When Mg<sub>2</sub>AlB<sub>6</sub> in P6/mmm, No. 191 is calculated with DFT (r2SCAN), the volumetric mass density is 2.86 g/cm³, the energy above the convex hull of competing phases is 12 meV per atom, the cohesive energy of the solid is 5.08 eV/atom and the N(E<sub>F</sub>) is 0.16 per eV per atom.
When SrMgZnP<sub>2</sub> in P3m1, No. 156 is calculated with hybrid DFT (HSE06), the calculated direct band gap is 2.10 eV.
When In<sub>3</sub>NbS<sub>2</sub> in P-6m2, No. 187 is calculated with r2SCAN, for the best-conducting or the mean polarisation, the lowest plasmon resonance energy (max-conductivity or avg. polarization) is 9.51 eV.
We ran r2SCAN+rVV10 on AgTe in P2<sub>1</sub>/c, No. 14 and found that its volumetric mass density is 7.47 g/cm³, its energy above the convex hull of competing phases is 42 meV per atom and its cohesive energy of the solid is 2.86 eV/atom. Experiment gives AgTe (empressite, Pnma) a density of 7.51 g/cm³ (298 K, specific gravity).
When Ti<sub>2</sub>NbIn in P4/mmm, No. 123 is calculated with r2SCAN+rVV10 (remark: the magnetic order is undecided), the max. atomic moment is 0.49 μ_B, the volume magnetization μ<sub>0M</sub> is 0.00 T, the magnitude of the spin polarisation P at the Fermi energy is 0.0 % and the lowest energy among non-FM spin configurations, referenced to FM is -2.4 meV per magnetic atom.
When Cs<sub>2</sub>NaVCl<sub>6</sub> in Fm-3m, No. 225 is calculated with time-dependent LDA, the main peak position of the TDDFT energy-loss function is 22.2 eV.
We ran DFT (r2SCAN) on Sr<sub>3</sub>Rh<sub>4</sub>Sn<sub>4</sub> in I-43m, No. 217 and found that its magnetic moment per atom is 0.0 μB per atom.
We ran DFT (PBE) on YCBr in C2/m, No. 12 and found that its calculated VBM–CBM gap is 0.0 eV. When YCBr (C2/m) is measured, the band gap is 0 eV (a metal, no gap).
When KInTe<sub>2</sub> in I4/mcm, No. 140 is calculated with DFT (r2SCAN), the optical dielectric constant is 6.87.
When Tl2HgSiS4 in I-42m is calculated with DFT (r2SCAN), the electron effective mass is 0.44 m_0.
When CsF<sub>5</sub> in I4/mmm, No. 139 is calculated with hybrid DFT (HSE06), the calculated VBM–CBM gap is 2.8 eV.
When Zr<sub>2</sub>OsN<sub>2</sub> in I4/mmm, No. 139 is calculated with DFT (r2SCAN), the volumetric mass density is 10.56 g/cm³, the cohesive energy of the solid is 7.30 eV/atom and the N(E<sub>F</sub>) is 0.31 per eV per atom.
When HfAuBe in P63/mmc is calculated with DFT (r2SCAN), the volumetric mass density is 13.33 g/cm³, the energy above the convex hull of competing phases is 84 meV per atom, the cohesive energy of the solid is 4.93 eV/atom and the N(E<sub>F</sub>) is 0.71 per eV per atom.
We ran r2SCAN+rVV10 on PdThN in P4/nmm, No. 129 and found that its largest principal value of the plasma frequency tensor is 4.70 eV and its ħω_p,max − ħω_p,min is 3.97 eV.
When HfOs in Pm-3m, No. 221 is calculated with phonons alone in r2SCAN, at 300 K, the mean free path of conduction electrons at 300 K with the r2SCAN meta-GGA is 81.7 nm.
We ran hybrid DFT (HSE06) on LiCuO in F-43m, No. 216 and found that its calculated VBM–CBM gap is 0.4 eV.
We ran DFT (r2SCAN) on Rb<sub>5</sub>TaCu<sub>2</sub>P<sub>4</sub> in P-1, No. 2 (temperature: 450) and found that its lattice thermal conductivity along the most conductive direction at 450 K (BTE, r2SCAN) is 0.57 W/mK, its isotopically pure average lattice thermal conductivity at 450 K (r2SCAN, BTE) is 0.43 W/mK, its four-phonon contribution to the total scattering rate of heat-carrying phonons at 450 K (BTE, r2SCAN) is 13 % and its phonon mean free path at which the normalized cumulative κ<sub>L</sub> reaches 0.5 (BTE with r2SCAN, T = 450 K) is 8.7 nm.
We ran DFT (r2SCAN) on CaGaAlSi<sub>2</sub> in P3m1, No. 156 and found that its volumetric mass density is 3.06 g/cm³, its cohesive energy of the solid is 3.88 eV/atom and its N(E<sub>F</sub>) is 0.118 per eV per atom.
When aluminum arsenate in I4<sub>1</sub>md, No. 109 (compare: structure) is calculated with DFT-LDA, the V<sub>0</sub> (LDA) is 8.80 Å³/atom and the E<sub>f</sub> (LDA) is -2.343 eV/atom. When AlAsO4 (P3121) is measured, the volume is 13.66 Å³/atom (diffraction) and the formation enthalpy is -1431.1 kJ/mol (298.15 K).
When Pb3SnTe4 in R-3m is calculated with r2SCAN+rVV10, the ε<sub>s</sub> is 571. As measured, Pb0.75Sn0.25Te (alloy) has a static permittivity of 1750 (80 K, bulk crystal, p-type, p about 1-10 x 10^17 cm-3, magnetoplasma reflection).
When Cd5S4Br2 in P-4m2 is calculated with DFT (r2SCAN), the electron effective mass is 0.23 m_0.
When TlOBr in Pmmn, No. 59 is calculated with r2SCAN+rVV10, the m*<sub>DOS</sub>,e is 0.207 m_0, the effective electron mass m<sub>n</sub>* in the direction of lowest mass is 0.182 m_0, the electron effective mass in the heaviest direction is 0.238 m_0, the interband spacing to the next-higher band at the electron band edge is 2.44 eV, the valence-band DOS effective mass is 4.885 m_0 and the hole effective mass in the lightest direction is 0.748 m_0.
When Au<sub>3</sub>Zn in I4/mmm, No. 139 is calculated with DFT (r2SCAN), the volumetric mass density is 16.38 g/cm³, the energy above the convex hull of competing phases is 15 meV per atom, the cohesive energy of the solid is 3.07 eV/atom and the N(E<sub>F</sub>) is 0.22 per eV per atom.
We ran hybrid DFT (HSE06) on KSeCN in P-1 and found that its calculated VBM–CBM gap is 4.9 eV.